Formula, Symmetry, Method, Cell volume per atom [Å³/atom], experiment
zinc(II) chloride, "R-3m, no. 166", PET-OMat-S+D3(BJ) (machine-learned potential), 21, ZnCl2 (P21/c): volume = 25.33 Å³/atom (diffraction)
platinum, -, rSCAN, 15, volume = 15.09 Å³/atom (diffraction)